Within r2SCAN, tetragonal Sc2AgSi2 (P4/mbm) is found to have a density of 4.74 g/cm^3, an energy above the convex hull of competing phases of 34 meV atom⁻¹, an E_coh of 4.71 eV atom⁻¹ and a density of states at the Fermi level of 0.51 per eV per atom.
beta′-AgZn was studied in r2SCAN, where its rigidity modulus equals 27 GPa and its Young's modulus equals 74 GPa.
Within r²SCAN+rVV10, La5Th3Sb8 (R-3m) is found to have a density of 7.29 g/cm^3, an energy above the convex hull of competing phases of 0 meV atom⁻¹, an E_coh of 5.26 eV atom⁻¹ and a density of states at the Fermi level of 0.42 per eV per atom.
Within r2SCAN, cubic Sc3TaN4 (Pm-3m) is found to have an E_f of -1.98 eV atom⁻¹.
Within HSE06, rhombohedral Lu6WO12 (R-3) is found to have a calculated band gap of 4.34 eV.
Within r2SCAN, corundum-type Mg4Ta2O9 is found to have a low-frequency dielectric constant of 11.9. When Mg4Ta2O9 (P-3c1) is measured, the static permittivity is 11.5 (ceramic, at microwave frequency).
Within HSE06, Rb2PtC2 (P-3m1) is found to have an atomic volume of 26.6 Å³/atom. Experiment gives Rb2PtC2 (P-3m1) a volume of 26.08 Å³/atom (diffraction).
tetragonal Zn3BeS4 (I-42m) was studied in B3LYP, where its net magnetization equals 0.00 μB/atom.
orthorhombic Ag3CuCl4 (Pmn2_1) was studied in an optimally tuned hybrid (PBE-based, with a spin-orbit correction), where its offset of the lowest direct gap above the band gap, calculated with the optimally tuned hybrid equals 0.00 eV.
tetragonal NiSb2O4 (P4_2/mbc) was studied in r²SCAN+U, where its maximum local magnetic moment equals 1.70 μB, its saturation magnetisation μ_0M_s equals 0.00 T and its E(lowest non-FM order) − E(FM) equals -6 meV per magnetic atom.
Rb2Sn3O7 (Pnma) (element: Rb) was studied in r²SCAN, harmonic, where its lowest Γ-point optical phonon frequency (r2SCAN, negative if imaginary) equals 36 cm-1, its r2SCAN wavenumber of the highest optical mode at Γ excluding the non-analytical term equals 755 cm-1, its ω_min at cell-doubling q-points (r2SCAN, negative if imaginary) equals 22 cm-1, its wavenumber of the largest imaginary mode at the r²SCAN level (written as negative, 0 if absent) equals 0 cm-1, its highest r2SCAN phonon frequency equals 757 cm-1 and its r2SCAN phonon frequency averaged over all modes equals 320 cm-1.
Within r²SCAN+rVV10, a (0001)-oriented trigonal CaCdSeS surface (P3m1) (remark: may be polar) is found to have a surface energy of 0.43 J m-2.
Within r2SCAN, rhombohedral Sc2SbTe (R-3m) is found to have a second-highest principal plasma energy divided by the highest of 1, a solar absorptivity of a planar surface of 60 %, a visible light transmittance of a film 10 nm thick of 42 %, a Q_LSP (−ε′/ε″) at 800 nm of 0.00, a 800 nm reflectivity of 32 % and a ΔR between polarizations at 800 nm of 1 points.
The (10-1) surface of Au(NO2)(NO3)4 (P21/c) was studied in r2SCAN, where its surface energy equals 0.13 J m-2.
YBO3 (R-3c) was studied in G0W0@r²SCAN, with spin-orbit coupling where it matters, at 300 K, where its DOS mass of holes m_dh from G0W0 quasiparticle bands equals 6.46 m_e.
Within HSE06, monoclinic Ca2NdNbO6 (Pc) (temperature: 300) is found to have a component of the lattice thermal conductivity tensor along c at 300 K (DFT-HSE06, BTE) of 1.61 W/(m·K).